Computed values

Calculations on L12 YPt3 [No. 221] with PBE0 yield a lattice constant a of 4.088 Å. As measured, it has a = 4.075 Å (ordered Cu3Au type).
With r²SCAN, we obtain for Fe2Mo3O8 [P63mc] a lattice constant a of 5.776 Å and a lattice constant c of 9.934 Å. In the lab, it shows a = 5.773, c = 10.054 Å (diffraction).
Calculations on InAlP2 [No. 122] with PBEsol yield a lattice constant a of 5.668 Å and a lattice constant c of 11.304 Å.
Calculations on tetragonal KN3 with PBE yield a lattice constant a of 6.208 Å and a lattice constant c of 7.254 Å. Experimentally, it has a = 6.106, c = 7.07 Å.
Calculations on skutterudite LaRu4Sb12 with vdW-DF-cx yield a lattice constant a of 9.291 Å. When it is measured, a = 9.274 Å (filled skutterudite, Sb flux grown).
Calculations on Mn3Ta2O8 [I41/a] with r2SCAN0 yield a lattice constant a of 11.212 Å and a lattice constant c of 9.770 Å. Experiment gives it a = 11.273 Å (tetragonal anion-deficient fluorite-related, 300 K, powder neutron diffraction).
With RPBE, we obtain for tetradymite-type Sb2Te2Se [No. 166] (remark: it relaxed far from the starting structure) a lattice constant a of 4.281 Å and a lattice constant c of 38.180 Å. As measured, it has a = 4.178, c = 29.896 Å (rhombohedral tetradymite, 300 K, hexagonal setting, powder XRD).
With vdW-DF3-opt2, we obtain for pyrite-type MnTe2 a lattice constant a of 6.500 Å. Measurements on it find a = 6.943 Å.